Computed values

With r2SCAN, we obtain for a (110)-oriented cubic TiRu₂Si surface (No. 225) (14.7 Å thick film) a calculated VBM–CBM gap of 0.00 eV. Measurements on bulk TiRu2Si (Fm-3m) find a band gap of 0.24 eV (polycrystal).
Calculations on a (100)-oriented tetragonal Ru₅Pt₄ surface (No. 139) (8.1 Å thick film) with HSE06 yield a calculated VBM–CBM gap of 0.00 eV.
Calculations on monoclinic Cu₂B₂SSe₃ (No. 5) with DD-RSH-CAM yield a calculated largest E_g near the Fermi energy of 2.642 eV and a calculated gap between the highest occupied and lowest unoccupied levels of 2.642 eV.
With r2SCAN+SOC, we obtain for BaZnSe2 (P42/m) an average electron effective mass of 0.33 m_0.